According to r2SCAN+D3(BJ), an ultrathin sheet of monoclinic ordered Hf$_{0.5}$Zr$_{0.5}$S$_{2}$ (space group C2/m, monoclinic) (1L nanosheet) has a ⟨d$_{NN}$⟩ of 2.545 Å, a vertical distance between the top and bottom atoms of 2.898 Å, a cell length a of 3.654 Å and a unit-cell parameter b of 12.65 Å.
According to DFT (LDA), the N$_{\mathrm{O}}$ defect (next to 1 Cd and 3 In) in cubic In$_{4}$ZnCdO$_{8}$ (space group F$\bar{4}$3m, cubic) (6.25% N-doped) has a net spin magnetisation per cell of 1 μB and a highest spin moment of any atom of 0.505 μB.
According to DFT-PBE, Ag substituting for Zn in BeZnO2 (space group I-42d) (1 in 10) has a ΔE$_{sub}$ of 3.80 eV.
At the DFT-PBEsol level, the Ga$_{\mathrm{Si}}$ defect in tetragonal SnNi$_{2}$LaSi (space group I4mm, tetragonal) (1 of 5 replaced) shows a DOS within ~0.4 eV of E$_{F}$ of 0.734 states/eV per atom.
At the HSE06@PBE level, the rutile GeO$_{2}$ (100) surface (slab thickness = 4.4 Å) shows a CBM depth below vacuum of 5.63 eV.
At the DFT-PBE level, a (11$\bar{2}$0) thin film of ordered Cd$_{0.5}$Hg$_{0.5}$Te (approximately 7 Å thick, {110} in cubic notation, with sulfur replacing the outermost tellurium) shows a CBM depth below vacuum of 4.99 eV.
At the HSEsol level, a sheet of 1T-SnSe2 (space group P-3m1) (4 layers) shows an IP of 6.42 eV.
At the DFT-PBE level, the orthorhombic ordered Ge$_{0.5}$Si$_{0.5}$O$_{2}$ (110) surface (space group C222$_{1}$, orthorhombic) (slab thickness = 5.0 Å) shows an IP of 8.63 eV.
In experiments on bulk BiSeI (Pnma), the band gap is 1.31 eV (single crystal, optical measurement). According to HSE06@PBE, the orthorhombic BiSeI (010) surface (space group Pnma, orthorhombic) (slab thickness = 8.5 Å) has a calculated energy band gap of 2.74 eV.
Experimentally, TiNiSi (Pnma) has a volume of 13.19 Å³/atom (diffraction). At the DFT-PBEsol level, TiNiSi (space group P-62m) shows an average volume per atom of 12.9 Å^3/atom.
In the lab, bulk Ni3Se4 (C2/m) shows a band gap of 0 eV (metallic, no gap). According to BLYP, the (001) surface of wilkmanite (Ni3Se4) (space group C2/m) (5.3 Å film) has a calculated energy band gap of 0.00 eV.
At the DFT-PBEsol level, orthorhombic AlCuAg (space group Imm2, orthorhombic) shows a ΔE$_{f}$ of -0.13 eV/atom.